DFT results

With rSCAN, we obtain for CsKNa2Te2 in P4mm a calculated direct band gap of 2.429 eV. Calculations on Mg2HgZnSe4 in R3m with r²SCAN (remark: without LO-TO splitting) yield a highest Γ-point phonon frequency of 320 cm⁻¹. With LDA, we obtain for Ti2AlAg in P4/mmm a minimum optical phonon frequency ω_min at the Γ point (imaginary modes negative) of 168.7 cm⁻¹. With PET-MAD-S 1.6 (machine-learned potential), we obtain for MgZn3Se4 in P-43m a minimum optical phonon frequency ω_min at the Γ point (imaginary modes negative) of 72.67 cm⁻¹. Calculations on In4Al2PSb5 in P3m1 ((0001) biaxial strain, ε = +3%) with WC yield a calculated electronic band gap of 0.0 eV. Calculations on Sc6AlSnC2 in Fm-3m with r²SCAN yield a density ρ of 3.957 g/cm³, an average distance from each atom to its closest neighbor of 2.446 angstrom, an a-axis length of 9.035 angstrom, a mean interatomic distance between aluminum and its 12 nearest neighbouring atoms of 3.195 angstrom and a mean interatomic distance between tin and its 12 nearest neighbouring atoms of 3.195 angstrom. With r²SCAN, we obtain for LiSc2TaO6 in R3 ((0001) biaxial strain, ε = +1.5%) a calculated electronic band gap of 4.7 eV. With LDA, we obtain for La2Y3Ta2O12 in C2/m (remark: doubtful: a missing or small moment may come from starting with too little spin, or none) a density of states within about 0.4 eV of the Fermi energy of 0.098 states/eV per atom. As measured, CuPS3 (P42/mnm) at ambient pressure has a = 5.256, c = 15.066 Å (X-ray diffraction). Calculations on CuPS3 in P4_2/mnm (external pressure of 6 GPa) with r²SCAN yield an a-axis length of 4.924 angstrom, a lattice parameter c of 14.92 angstrom, a density ρ of 3.500 g/cm³, an average distance from each atom to its closest neighbor of 2.071 angstrom, a shortest Cu–neighbor distance in the first coordination shell of 2.227 angstrom and a longest Cu bond length in the first coordination shell of 2.227 angstrom. Calculations on TiIr6Rh in Fm-3m with HSE06 (remark: doubtful: it includes the strain energy of another functional's geometry) yield a heat of formation of -0.4 eV atom⁻¹. With EAM (force field), we obtain for Cu3Ni in R-3m a volume of 12 Å3/atom. When unstrained Li2O (antifluorite, Fm-3m) is measured, the highest zone-centre phonon is 520 cm⁻¹ (powder, Raman spectroscopy). Calculations on Li2O (dilithium oxide) in P4_2/mnm ((110) biaxial strain, ε = -1.2%) with r²SCAN+D3(BJ)-ATM (remark: without LO-TO splitting) yield a highest Γ-point phonon frequency of 747 cm⁻¹. With LDA, we obtain for InGa2Al2P5 in Imm2 (remark: doubtful) an electron effective mass of 0.35 m_0. With PET-MAD-S 1.6 (machine-learned potential), we obtain for LiBaSF in P4/nmm a bulk modulus of 47 GPa. Calculations on Cs2MgGeCl6 in Fm-3m (with the lattice vectors of Cs2CdGeCl6) with HSE06 yield a calculated electronic band gap of 4.0 eV. Calculations on ZrCuGeSi in P4/nmm with HSE06 yield a heat of formation of -0.5 eV atom⁻¹. With LDA, we obtain for Y2Ni2GeSi in P-6m2 a bulk modulus of 112 GPa. Calculations on B6AsP3Sb2 in P1 with r²SCAN (remark: without LO-TO splitting) yield a highest Γ-point phonon frequency of 774 cm⁻¹. Calculations on Pt4Ag6LiAu in I4/mmm with HSE12s (remark: doubtful) yield a density of states within about 0.4 eV of the Fermi energy of 0.271 states/eV per atom. Calculations on Ti6Nb3NiPd2 in Cmmm with BLYP yield a density of states within about 0.4 eV of the Fermi energy of 1.061 states/eV per atom. Calculations on K2Na2SeTe in P4mm with LDA yield a bulk modulus of 24 GPa. With PET-OMat-S (machine-learned potential), we obtain for AgCd2BO4 in I-42m a G_VRH of 26.40 GPa, a Young's modulus (Voigt–Reuss–Hill average) of 73.66 GPa, a stiffness matrix element C11 of 158.7 GPa, a stiffness matrix element C12 of 100.8 GPa, a stiffness matrix element C13 of 102.7 GPa and a stiffness matrix element C33 of 129.1 GPa. Calculations on HfV2S4Se2 in P-3m1 with vdW-DF yield a density of states within about 0.2 eV of the Fermi energy of 0.417 states/eV per atom, a spin polarization near EF of 88.20 % and a largest on-site spin moment of 1.354 μB. With r²SCAN, we obtain for Hf3Zn2In in P4/mmm (+1% uniaxial strain along [001]) a volume of 19 Å3/atom. With HSE06, we obtain for Ti6Ni4InGa in I4/mmm a volume of 15 Å3/atom. Calculations on ScAgTe2 in P-4m2 with rev-vdW-DF2 yield a heat of formation of -0.7 eV atom⁻¹. Calculations on Cd3S2Te in Cmc2_1 with r²SCAN yield a volume of 28 Å3/atom. Calculations on ZrRu2Sn in Fm-3m with MACE-MPA-0 (machine-learned potential) yield a minimum optical phonon frequency ω_min at the Γ point (imaginary modes negative) of 194.8 cm⁻¹. Calculations on Hg3Zn2Te5 in I-4m2 with PET-OMat-S (machine-learned potential) yield a minimum optical phonon frequency ω_min at the Γ point (imaginary modes negative) of 21.10 cm⁻¹. With r²SCAN+rVV10, we obtain for skippenite (Bi2Se2Te) in R-3m ([1-100]–[11-20] shear strain: +2.4%) a total energy per atom referenced to zero strain of 1.527 meV per atom and a shear stress τ of 0.660 GPa. With HSE06, we obtain for K2Li2PtO4 in C2/m (ε_[001] = -0.5%, uniaxial) an a-axis length of 11.80 angstrom, a b lattice parameter of 3.237 angstrom, a lattice parameter c of 5.977 angstrom, a density ρ of 5.395 g/cm³, an average distance from each atom to its closest neighbor of 2.062 angstrom and a shortest O–neighbor distance in the first coordination shell of 1.831 angstrom. With AM05, we obtain for NbTa2Ge2Si4 in C222 (remark: doubtful: it includes the strain energy of another functional's geometry) a heat of formation of -0.5 eV atom⁻¹.